{"formula": "L12 titanium trialuminide", "case": "(111) surface, 6.8 Å film", "xc": "HSE", "mean density of states in a window of roughly ±0.2 eV centred on E_F [states/eV per atom]": 0.262}
{"formula": "RhPt2Zn", "case": "(100) film, about 8 Å thick ({110} on the underlying tetragonal axes), with Ni for the outermost Pt", "xc": "r²SCAN", "mean density of states in a window of roughly ±0.2 eV centred on E_F [states/eV per atom]": 1.144}
{"formula": "UNi4Zn", "sg": "F-43m", "case": "neutral uranium-on-zinc antisite defect, 24-atom cell, from the pure elements", "xc": "HSE", "remark": "doubtful: it includes the strain energy of another functional's geometry", "defect formation enthalpy ΔH_f [eV]": -2.15}
{"formula": "A15 V3Pt", "case": "substitutional molybdenum impurity at the vanadium site, 1 in 24", "xc": "MACE-MPA-0 (machine-learned potential)", "substitution energy E_sub [eV]": 0.33}
{"formula": "Ag2AlF5", "sg": "Immm", "case": "(100) surface, 9.2 Å film", "xc": "GGA-PBEsol", "calculated direct band gap [eV]": 1.339}
{"formula": "K2Na2HgAs2", "sg": "R-3m", "case": "(11-20) surface, 13.3 Å film", "xc": "BLYP", "electron affinity [eV]": 1.91}
{"formula": "CuPdBiSe3", "sg": "P212121", "xc": "GGA-PBEsol", "V/N [Å3/atom]": 21.9, "experiment": "volume 22.66 Å³/atom (diffraction)"}
{"formula": "ScPt5Si", "sg": "P4/mmm", "xc": "GGA-PBEsol", "mean density of states in a window of roughly ±0.4 eV centred on E_F [states/eV per atom]": 0.351}